DFT results

r2SCAN meta-GGA run on AuGe4 (Ccce) finished: cell parameter a = 5.955 angstrom, unit-cell parameter b = 10.71 angstrom, c = 5.961 angstrom, crystallographic density D_x = 8.514 g/cm3, avg. NN distance r_NN = 2.624 angstrom, shortest Ge–neighbor distance in the first coordination shell = 2.609 angstrom
DFT (PBEsol) run on Fe₄PtPd (F4̄3m) finished: cell parameter a = 6.653 angstrom, crystallographic density D_x = 11.84 g/cm3, avg. NN distance r_NN = 2.485 angstrom, shortest Pt–neighbor distance in the first coordination shell = 2.758 angstrom, maximum distance from Pt to its first-shell neighbors = 2.881 angstrom
DFT (PBEsol) run on CrMoF6 (R-3) finished: cell parameter a = 5.046 angstrom, c = 13.76 angstrom, crystallographic density D_x = 4.300 g/cm3, avg. NN distance r_NN = 1.946 angstrom
r2SCAN+D3(BJ) run on C₁₀H₈Br₂Fe (P2₁), at 4 GPa finished: cell parameter a = 5.774 angstrom, unit-cell parameter b = 9.522 angstrom, c = 7.374 angstrom, crystallographic density D_x = 2.854 g/cm3, avg. NN distance r_NN = 1.227 angstrom, shortest Br–neighbor distance in the first coordination shell = 1.864 angstrom [expt.: C10H8Br2Fe (P21): a = 6.229, b = 10.024, c = 7.835 Å (single crystal, 100 K, single-crystal X-ray diffraction, on the paper's own axes)]
r2SCAN meta-GGA run on MgSc₂Ru (P4/mmm) finished: cell parameter a = 3.248 angstrom, c = 7.664 angstrom, crystallographic density D_x = 4.421 g/cm3, avg. NN distance r_NN = 2.875 angstrom
DFT (PBEsol) run on RhNiCuAl₂ (P3m1), at 3 GPa finished: cell parameter a = 3.954 angstrom, c = 5.002 angstrom, crystallographic density D_x = 6.842 g/cm3, avg. NN distance r_NN = 2.403 angstrom
HSE06 hybrid DFT run on Sc3Ga2Al2N7 (R3m) finished: cell parameter a = 3.039 angstrom, c = 51.74 angstrom, crystallographic density D_x = 5.131 g/cm3, avg. NN distance r_NN = 2.127 angstrom, shortest Ga–neighbor distance in the first coordination shell = 2.116 angstrom, maximum distance from Ga to its first-shell neighbors = 2.141 angstrom
r2SCAN meta-GGA run on In7GaAs4Bi4 (Pm), -1% uniaxial strain along [010] finished: cell parameter a = 7.840 angstrom, unit-cell parameter b = 4.459 angstrom, c = 15.03 angstrom, crystallographic density D_x = 6.442 g/cm3, avg. NN distance r_NN = 2.697 angstrom, shortest Bi–neighbor distance in the first coordination shell = 2.728 angstrom
HSE06 hybrid DFT run on Cu₄ZnCdGe₂S₂Se₆ (Cm), at 3 GPa finished: cell parameter a = 10.91 angstrom, unit-cell parameter b = 7.863 angstrom, c = 7.820 angstrom, crystallographic density D_x = 5.518 g/cm3, avg. NN distance r_NN = 2.315 angstrom, shortest Zn–neighbor distance in the first coordination shell = 2.379 angstrom
HSE06+D3 run on HRhS2 (Pmn21), +0.8% biaxial strain in the (010) plane finished: cell parameter a = 3.552 angstrom, unit-cell parameter b = 7.731 angstrom, c = 4.628 angstrom, crystallographic density D_x = 4.391 g/cm3, avg. NN distance r_NN = 1.848 angstrom, shortest Rh–neighbor distance in the first coordination shell = 2.354 angstrom
r2SCAN meta-GGA run on TaNi₃Si₅ (Imm2) finished: cell parameter a = 3.824 angstrom, unit-cell parameter b = 11.83 angstrom, c = 5.502 angstrom, crystallographic density D_x = 6.635 g/cm3, avg. NN distance r_NN = 2.336 angstrom
r2SCAN meta-GGA run on Ti₂SiGe (Pmmm) finished: cell parameter a = 3.649 angstrom, unit-cell parameter b = 3.766 angstrom, c = 4.448 angstrom, crystallographic density D_x = 5.336 g/cm3, avg. NN distance r_NN = 2.622 angstrom
HSE06 hybrid DFT run on Na₃AlF₆ (sodium hexafluoroaluminate) (I4/mmm), at 20 GPa finished: cell parameter a = 5.470 angstrom, c = 7.484 angstrom, crystallographic density D_x = 3.114 g/cm3, avg. NN distance r_NN = 1.828 angstrom, shortest Na–neighbor distance in the first coordination shell = 1.942 angstrom, maximum distance from Na to its first-shell neighbors = 2.143 angstrom [expt.: Na3AlF6 (cryolite, P21/c) at ambient pressure: density = 3 g/cm³ (specific gravity)]
HSE06 hybrid DFT run on Ag₂CdSiS₃Te (Cm) finished: cell parameter a = 8.252 angstrom, unit-cell parameter b = 7.977 angstrom, c = 7.163 angstrom, crystallographic density D_x = 4.918 g/cm3, avg. NN distance r_NN = 2.344 angstrom
HSE06 hybrid DFT run on alpha-rhombohedral boron, under uniaxial strain of +1.6% in the [112̄0] direction finished: cell parameter a = 4.882 angstrom, c = 12.49 angstrom, crystallographic density D_x = 2.482 g/cm3, avg. NN distance r_NN = 1.719 angstrom, shortest B–neighbor distance in the first coordination shell = 1.666 angstrom, maximum distance from B to its first-shell neighbors = 2.060 angstrom [expt.: unstrained B (R-105 (rhombohedral), R-3m): density = 2.35 g/cm³ (single crystal); unstrained B (α-rhombohedral, R-3m): a = 4.908, c = 12.567 Å]
r2SCAN meta-GGA run on Nb₄VB₆ (Cmmm) finished: cell parameter a = 3.121 angstrom, unit-cell parameter b = 22.59 angstrom, c = 3.262 angstrom, crystallographic density D_x = 7.038 g/cm3, avg. NN distance r_NN = 2.057 angstrom